[DFT (r2SCAN)] (0 0 1) KCl surface, slab thickness = 15.6 Å (remark: doubtful: it includes the strain energy of another functional's geometry): E_surf = 0.15 J/m^2 [measured: surface energy 0.11 J/m² (single crystal, (001) face, 298 K, in air, cleavage)]
[PET-OMat-S (machine-learned potential)] MoSi3C4 in P3m1: volume = 11.1 Å3/atom
[PBE+D4] (1 1 0) zinc-blende CdSe surface, slab thickness = 12.9 Å: conduction band minimum below the vacuum level = 4.45 eV [measured: CdSe (wurtzite, P63mc): electron affinity 4.95 eV (300 K)]
[DFT (PBE)] Ba5Si3 in P4/ncc: formation energy from the elements = -0.33 eV per atom [measured: formation enthalpy -339.2 kJ/mol, or -0.4394 eV/atom (powder, Knudsen effusion vapour pressures)]
[DFT (PBEsol)] Ti2HfCN2 in P-3m1, Mo_Ti, 1/8 substitution: substitution energy = 2.14 eV
[PBE0@PBE] (11-20) GeSi3 surface in P3m1, slab thickness 15.6 Å, H-passivated: conduction band minimum below the vacuum level = 2.99 eV
[DFT (PBEsol)] VWCo2Si2 in Pmc2_1: bulk modulus B_0 = 257 GPa
[DFT (PBEsol)] Ge4P2BrCl, Te_Cl in a sheet, 1/4 substitution: lattice parameter a = 3.702 Å, lattice parameter b = 4.414 Å, thickness excluding van der Waals radii = 8.534 Å, average of the 2 shortest interatomic distances from the doping site = 2.684 Å, relative change in area per atom = -0.503 %
[WC] (0 0 1) cubic ScN surface, slab thickness = 4.5 Å: E_surf = 1.33 J/m^2
[PET-OMat-S (machine-learned potential)] IrCo2Al in Immm: volume = 12.6 Å3/atom
[HSEsol] Ga6TeSe5, 2D sheet (remark: doubtful): conduction band minimum below the vacuum level = 3.25 eV
[DFT (PBE)] MgCr2O4 in I4_1/amd: largest on-site spin moment = 2.744 μB [measured: ordered moment 2.08 μB (for Cr, neutron diffraction)]
[DFT (PBE)] Ge3Si3N8 in P-6, neutral V_N (next to 2 Ge and 1 Si), 28-atom supercell, referenced to the pure elements: formation enthalpy = 2.68 eV
[DFT (PBEsol)] SnSiO4 in C2221, (110) surface, 10.2 Å film: calculated energy gap = 2.49 eV
[DFT (PBEsol)] CeNi2Ge2 in I4/mmm (remark: doubtful): density of states within about 0.2 eV of the Fermi energy = 1.482 states/eV per atom
[DFT (r2SCAN)] (1 0 0) laurionite-type HPbOBr surface, slab thickness = 10.9 Å: VBM depth below vacuum = 6.82 eV
[DFT (PBEsol)] (1 0 0) NiAl surface in C2/m, slab thickness = 5.3 Å: electron work function = 4.53 eV [measured: NiAl (Pm-3m): work function 4.8 eV (single crystal, (110) face)]
[DFT (PBEsol)] Ca8Bi4SO in Cmmm: hole eff. mass (directional harmonic avg.) = 0.184 m₀, mixing energy relative to Ca4Bi2O and Ca4Bi2S in the I4/mmm structure = -14.23 meV atom⁻¹
[r²SCAN+rVV10] CrSBr in Pmmn, neutral Cr vacancy, 36-atom cell: average outward displacement of the defect's nearest neighbors = 0.087 Å, maximum host-atom displacement = 0.233 Å
[DFT (PBEsol)] (1 0 0) SnSb surface in I-4m2, slab thickness = 11.9 Å: electron work function = 4.25 eV
[MACE-MPA-0 (machine-learned potential)] Nb4AsP3 in C2, neutral As_Nb (site 2 of 3), 32-atom supercell, referenced to the pure elements: formation enthalpy = 3.09 eV
[DFT (PBEsol)] K2Sb2ZrS6 in P-3, neutral S-on-Sb antisite, 33-atom cell, from the pure elements: formation enthalpy = 2.32 eV
[DFT (PBEsol)] CSi3 in P3m1, neutral C vacancy (site 2 of 2), under -0.5% of biaxial strain in the (0001) plane, 32-atom cell: maximum host-atom displacement = 1.351 Å
[vdW-DF-C09] AlF3 in Pm-3m, neutral F vacancy, 32-atom cell, Al-rich: formation enthalpy = 2.19 eV
[optB88-vdW] In2SeS in R3m, sheet, 4 layers (remark: doubtful): VBM depth below vacuum = 6.27 eV
[PBEsol+D3(BJ)] RbAuI3 in C2/m (remark: doubtful: it includes the strain energy of another functional's geometry): formation energy from the elements = -0.95 eV per atom
[DFT (r2SCAN)] ScNbSi in Fmmm, Al_Si, Al doping level: 12.5%: density of states within about 0.4 eV of the Fermi energy = 0.613 states/eV per atom
[RPBE] alpha-Ta: density of states within about 0.4 eV of the Fermi energy = 1.333 states/eV per atom
[PBE+D2] 3R-MoSSe in R3m, sheet, 2 layers (remark: doubtful): conduction band minimum below the vacuum level = 4.89 eV
[DFT (PBEsol)] Y4C4IBr3, 2D sheet (remark: doubtful: it includes the strain energy of another functional's geometry): formation energy from the elements = -1.16 eV per atom
[PBE+D3(BJ)] GaAs (remark: doubtful: it includes the strain energy of another functional's geometry): formation energy from the elements = -0.30 eV per atom [measured: formation enthalpy -74 kJ/mol (zincblende)]
[MACE-MPA-0 (machine-learned potential)] Ru2Al3 in I4/mmm, Sn_Al (next to 6 Al and 8 Ru), 1/15 substitution: substitution energy = 1.29 eV